Within DFT (PBE), HfO₆Pb₂Ti (space group P4/mmm, no. 123) is found to have a lowest optical phonon at the zone centre (negative if imaginary) of -232.6 cm⁻¹.
Within DFT (PBEsol), Au7Zn (space group P2/m) is found to have a density of states within about 0.2 eV of the Fermi level of 0.289 states/eV per atom.
wurtzite AlAs (space group P6₃mc, no. 186) (-3% biaxial strain in the (10-10) plane, other dimensions held) was studied in AM05, where its lowest optical phonon at the zone centre (negative if imaginary) equals 58.83 cm⁻¹.
Within DFT (PBE), BaO₆SrTi₂ (space group R3m, no. 160) (-1.6% biaxial strain in the (0001) plane) (remark: doubtful) is found to have a hole mass (harmonic mean over directions) of 1.202 m_e.
Within DFT (PBEsol), Ca₆Cl₆PSb (space group P4/mmm, no. 123) is found to have a hole mass (harmonic mean over directions) of 0.372 m_e.
HfMn₂O₉Sr₃ (space group P4mm, no. 99) was studied in DFT (r2SCAN), where its formation energy equals -2.95 eV per atom.
ferroelectric orthorhombic HfO₂ was studied in MACE-MPA-0 (machine-learned potential), where its bulk modulus equals 208 GPa. Experiment gives HfO2 (PbCl2 type, Pnma) a bulk modulus of 340 GPa.
Within HSE06@PBE, InGaN2 (space group P3m1) is found to have a calculated band gap of 1.16 eV. When In0.5Ga0.5N (alloy, wurtzite, P63mc) is measured, the band gap is 1.75 eV (film, 295 K, optical absorption).